Calculated properties

Au2TiSc (space group Pmm2, No. 25), superlattice with 1/1 periodicity by PBEsol → Voigt-Reuss-Hill Poisson ratio ν_VRH 0.382, aggregate compressional wave velocity VP 3.864 km s⁻¹, transverse elastic wave velocity in the polycrystal 1.689 km s⁻¹, Debye temperature from elastic constants 218.5 K
TaNi2Al (space group Fm-3m) by HSE06 → Voigt-Reuss-Hill Poisson ratio ν_VRH 0.346, aggregate compressional wave velocity VP 5.420 km s⁻¹, transverse elastic wave velocity in the polycrystal 2.631 km s⁻¹, Debye temperature from elastic constants 373.9 K; vs experimental value: Debye temperature = 299 K (calorimetric, low-temperature specific heat)
AlZr3B (space group Pm-3m, No. 221) by PET-OMat-S (machine-learned potential) → Voigt-Reuss-Hill Poisson ratio ν_VRH 0.222, aggregate compressional wave velocity VP 6.466 km s⁻¹, transverse elastic wave velocity in the polycrystal 3.865 km s⁻¹, Debye temperature from elastic constants 472.0 K
Zn2RhMn (space group P4/mmm, No. 123) by PBEsol → Voigt-Reuss-Hill Poisson ratio ν_VRH 0.335, aggregate compressional wave velocity VP 5.025 km s⁻¹, transverse elastic wave velocity in the polycrystal 2.505 km s⁻¹, Debye temperature from elastic constants 353.2 K
Ag2Zn2FeHf (space group Imm2, No. 44), superlattice with 1/1 periodicity by PBEsol → Voigt-Reuss-Hill Poisson ratio ν_VRH 0.310, aggregate compressional wave velocity VP 4.514 km s⁻¹, transverse elastic wave velocity in the polycrystal 2.368 km s⁻¹, Debye temperature from elastic constants 315.5 K
AlCoRhMn (space group F-43m, No. 216) by PBEsol → Voigt-Reuss-Hill Poisson ratio ν_VRH 0.286, aggregate compressional wave velocity VP 6.523 km s⁻¹, transverse elastic wave velocity in the polycrystal 3.570 km s⁻¹, Debye temperature from elastic constants 514.0 K
NiGe2 (space group Fm-3m, No. 225) by r²SCAN → Voigt-Reuss-Hill Poisson ratio ν_VRH 0.366, aggregate compressional wave velocity VP 4.806 km s⁻¹, transverse elastic wave velocity in the polycrystal 2.208 km s⁻¹, Debye temperature from elastic constants 298.6 K
TiCr2 (space group Fd-3m) by HISS → Voigt-Reuss-Hill Poisson ratio ν_VRH 0.361, aggregate compressional wave velocity VP 7.250 km s⁻¹, transverse elastic wave velocity in the polycrystal 3.380 km s⁻¹, Debye temperature from elastic constants 484.3 K
fluorite-type PtAl2 (space group Fm-3m) by PBEsol → Voigt-Reuss-Hill Poisson ratio ν_VRH 0.364, aggregate compressional wave velocity VP 4.910 km s⁻¹, transverse elastic wave velocity in the polycrystal 2.271 km s⁻¹, Debye temperature from elastic constants 295.7 K
W by LDA → Voigt-Reuss-Hill Poisson ratio ν_VRH 0.295, aggregate compressional wave velocity VP 5.262 km s⁻¹, transverse elastic wave velocity in the polycrystal 2.838 km s⁻¹, Debye temperature from elastic constants 379.6 K; vs experimental value: Poisson's ratio = 0.28 (wire), longitudinal speed of sound = 5220 m/s (298 K, annealed), transverse speed of sound = 2887 m/s (293 K, annealed), Debye temperature = 405 K
Ti2FeRh (space group Fm-3m) by MACE-MPA-0 (machine-learned potential) → Voigt-Reuss-Hill Poisson ratio ν_VRH 0.336, aggregate compressional wave velocity VP 5.872 km s⁻¹, transverse elastic wave velocity in the polycrystal 2.916 km s⁻¹, Debye temperature from elastic constants 403.1 K
B2 AlPd (space group Pm-3m, No. 221) by rev-vdW-DF2 → Voigt-Reuss-Hill Poisson ratio ν_VRH 0.355, aggregate compressional wave velocity VP 5.408 km s⁻¹, transverse elastic wave velocity in the polycrystal 2.562 km s⁻¹, Debye temperature from elastic constants 352.1 K
fluorite-type In2Pt by r²SCAN → Voigt-Reuss-Hill Poisson ratio ν_VRH 0.366, aggregate compressional wave velocity VP 3.726 km s⁻¹, transverse elastic wave velocity in the polycrystal 1.712 km s⁻¹, Debye temperature from elastic constants 205.2 K
FeNb2 (space group I4/mmm, No. 139) by r²SCAN → Voigt-Reuss-Hill Poisson ratio ν_VRH 0.356, aggregate compressional wave velocity VP 5.404 km s⁻¹, transverse elastic wave velocity in the polycrystal 2.557 km s⁻¹, Debye temperature from elastic constants 339.7 K
SnIr3 (space group Pm-3m, No. 221) by PET-OMAD-S (machine-learned potential) → Voigt-Reuss-Hill Poisson ratio ν_VRH 0.329, aggregate compressional wave velocity VP 4.772 km s⁻¹, transverse elastic wave velocity in the polycrystal 2.410 km s⁻¹, Debye temperature from elastic constants 324.6 K
PdLuLiSi (space group F-43m, No. 216) by SevenNet-0 (machine-learned potential) → Voigt-Reuss-Hill Poisson ratio ν_VRH 0.449, aggregate compressional wave velocity VP 3.522 km s⁻¹, transverse elastic wave velocity in the polycrystal 1.072 km s⁻¹, Debye temperature from elastic constants 144.0 K
LiNi3 (space group Pm-3m, No. 221) by MACE-MPA-0 (machine-learned potential) → Voigt-Reuss-Hill Poisson ratio ν_VRH 0.325, aggregate compressional wave velocity VP 5.375 km s⁻¹, transverse elastic wave velocity in the polycrystal 2.739 km s⁻¹, Debye temperature from elastic constants 411.0 K
CuCo4W (space group F-43m, No. 216) by EAM (force field) → Voigt-Reuss-Hill Poisson ratio ν_VRH 0.324, aggregate compressional wave velocity VP 5.032 km s⁻¹, transverse elastic wave velocity in the polycrystal 2.567 km s⁻¹, Debye temperature from elastic constants 370.6 K
PbMgLa2 (space group Fm-3m, No. 225) by PBEsol → Voigt-Reuss-Hill Poisson ratio ν_VRH 0.331
cubic Laves phase Al2La by r²SCAN → Voigt-Reuss-Hill Poisson ratio ν_VRH 0.216, aggregate compressional wave velocity VP 5.348 km s⁻¹, transverse elastic wave velocity in the polycrystal 3.220 km s⁻¹, Debye temperature from elastic constants 376.4 K; vs experimental value: Debye temperature = 352 K (calorimetric, low-temperature heat capacity)
B1 SrO by r²SCAN → Voigt-Reuss-Hill Poisson ratio ν_VRH 0.236, aggregate compressional wave velocity VP 5.903 km s⁻¹, transverse elastic wave velocity in the polycrystal 3.469 km s⁻¹, Debye temperature from elastic constants 442.9 K; vs experimental value: Poisson's ratio = 0.21 (cubic, 293 K, polycrystal average from single-crystal data), longitudinal speed of sound = 5.77 km/s (rock salt, polycrystal), transverse speed of sound = 3.43 km/s (rock salt, single crystal, 300 K, Hill average from single-crystal constants, ultrasonic pulse), Debye temperature = 437.8 K (rock salt, 298 K, from elastic constants, Hill average of single-crystal elastic constants, ultrasonic pulse)
B1 InP by LDA → Voigt-Reuss-Hill Poisson ratio ν_VRH 0.292, aggregate compressional wave velocity VP 4.818 km s⁻¹, transverse elastic wave velocity in the polycrystal 2.610 km s⁻¹, Debye temperature from elastic constants 318.0 K; vs experimental value: InP (F-43m): Poisson's ratio = 0.292 (isotropic average of measured elastic constants); InP (zincblende, F-43m): longitudinal speed of sound = 5.13 km/s (300 K), transverse speed of sound = 3.1 km/s (300 K), Debye temperature = 321 K (0 K)